{"compound": "D023 HfAl3", "space_group": "I4/mmm", "method": "optB86b-vdW", "volume [Å³ per atom]": 17.0}
{"compound": "orthorhombic BiTaO₄", "method": "BLYP", "volume [Å³ per atom]": 14.9, "observed": "volume 13.72 Å³/atom (diffraction)"}
{"compound": "BiMg2VO6", "space_group": "Pnma", "method": "HSE06+D3", "volume [Å³ per atom]": 12.8}
{"compound": "C15 YFe₂", "space_group": "Fd3̄m", "method": "PET-OMat (a learned potential that was trained on PBE), at its own relaxed structure and not DFT's", "volume [Å³ per atom]": 15.8}
{"compound": "trigonal FeBr₂", "space_group": "P3̄m1", "method": "OFR2", "volume [Å³ per atom]": 25.0, "observed": "volume 25.63 Å³/atom (293 K, diffraction)"}
{"compound": "cubic Bi₄Si₃O₁₂", "space_group": "I4̄3d", "method": "BEEF-vdW", "volume [Å³ per atom]": 15.2, "observed": "volume 14.28 Å³/atom (diffraction)"}
{"compound": "perovskite RbMnF₃", "space_group": "Pm3̄m", "method": "revPBE+D3", "volume [Å³ per atom]": 16.1}
{"compound": "orthorhombic VOCl", "space_group": "Pmmn", "method": "RPBE", "remark": "it relaxed far from the starting structure", "volume [Å³ per atom]": 20.3, "observed": "volume 16.44 Å³/atom (diffraction)"}
{"compound": "antifluorite Li2Se", "space_group": "Fm-3m", "method": "BLYP", "volume [Å³ per atom]": 18.7, "observed": "volume 18.05 Å³/atom (diffraction)"}
{"compound": "cubic Cs₂SnBr₆", "method": "rev-vdW-DF2", "volume [Å³ per atom]": 35.2}
{"compound": "CsCl-type LuPd", "space_group": "Pm3̄m", "method": "optB88-vdW", "volume [Å³ per atom]": 20.1, "observed": "volume 20.04 Å³/atom (diffraction)"}
{"compound": "half-Heusler TiNiSn", "space_group": "F4̄3m", "method": "AM05", "volume [Å³ per atom]": 16.8, "observed": "volume 17.47 Å³/atom (diffraction)"}
{"compound": "antifluorite Be₂C", "method": "revPBE+D3", "volume [Å³ per atom]": 6.4, "observed": "volume 6.77 Å³/atom (diffraction)"}
{"compound": "orthorhombic TmAu₃", "space_group": "Pmmn", "method": "r2SCAN meta-GGA", "volume [Å³ per atom]": 19.2, "observed": "volume 18.83 Å³/atom (diffraction)"}
{"compound": "α-GeSe", "method": "MS2", "volume [Å³ per atom]": 22.7, "observed": "volume 22.57 Å³/atom (diffraction)"}
{"compound": "orthorhombic YbCl₂", "space_group": "Pbca", "method": "revPBE+D3", "volume [Å³ per atom]": 24.5, "observed": "volume 25.61 Å³/atom (diffraction)"}
{"compound": "orthorhombic bixbyite Mn₂O₃", "method": "r2SCAN meta-GGA", "volume [Å³ per atom]": 10.5, "observed": "volume 10.44 Å³/atom (diffraction)"}
{"compound": "orthorhombic Ir₂S₃", "space_group": "Pbcn", "method": "DFT-LDA", "volume [Å³ per atom]": 15.2}
{"compound": "rock salt SmS", "system": "4f electrons treated as valence", "method": "r2SCAN meta-GGA", "volume [Å³ per atom]": 24.9, "observed": "volume 23.15 Å³/atom (diffraction)"}
{"compound": "monoclinic RbAuCl₄", "space_group": "C2/c", "method": "HSE06+D3", "volume [Å³ per atom]": 28.2, "observed": "volume 29.33 Å³/atom (diffraction)"}
{"compound": "SrGeO3", "space_group": "Pm-3m", "method": "r2SCAN, at 300 K with vibrations", "volume [Å³ per atom]": 11.2, "observed": "SrGeO3 (C2/c): volume 15.91 Å³/atom (293 K, diffraction)"}
{"compound": "orthorhombic Ba₂YInTe₅", "space_group": "Cmc2₁", "method": "revPBE+D3", "volume [Å³ per atom]": 34.8, "observed": "volume 35.49 Å³/atom (153 K, diffraction)"}
{"compound": "tetragonal YAg₂", "space_group": "I4/mmm", "method": "PET-OMATPES (a learned potential that was trained on r2SCAN), at its own relaxed structure and not DFT's", "volume [Å³ per atom]": 21.2}
{"compound": "orthorhombic SmAlO₃", "space_group": "Pnma", "method": "optB86b-vdW", "volume [Å³ per atom]": 10.5, "observed": "volume 10.46 Å³/atom (diffraction)"}
{"compound": "siderite (FeCO₃)", "space_group": "R3̄c", "method": "BLYP", "volume [Å³ per atom]": 10.3, "observed": "volume 9.75 Å³/atom (diffraction)"}
{"compound": "monoclinic P₂Se₅", "space_group": "P2₁/c", "method": "GGA-PBE", "volume [Å³ per atom]": 32.7, "observed": "volume 26.97 Å³/atom (295 K, diffraction)"}
{"compound": "CrS", "space_group": "C2/c", "method": "GGA-PBE", "volume [Å³ per atom]": 15.2, "observed": "CrS (P63/mmc): volume 14.81 Å³/atom (diffraction)"}
{"compound": "MnP-type PtGe", "space_group": "Pnma", "method": "BEEF-vdW", "volume [Å³ per atom]": 17.2, "observed": "volume 16.08 Å³/atom (diffraction)"}
{"compound": "Cu2Sb-type Mn₂Sb", "method": "r2SCAN meta-GGA", "volume [Å³ per atom]": 18.9, "observed": "volume 18.17 Å³/atom (diffraction)"}
{"compound": "rutile GeO2", "space_group": "P42/mnm", "method": "vdW-DF3-opt2", "volume [Å³ per atom]": 9.5, "observed": "volume 9.26 Å³/atom (diffraction)"}
{"compound": "orthorhombic LiCuVO₄", "method": "r2SCAN meta-GGA", "volume [Å³ per atom]": 10.1, "observed": "volume 10.29 Å³/atom (diffraction)"}
{"compound": "YNiAl2", "space_group": "Cmcm", "method": "r2SCAN meta-GGA", "volume [Å³ per atom]": 17.7}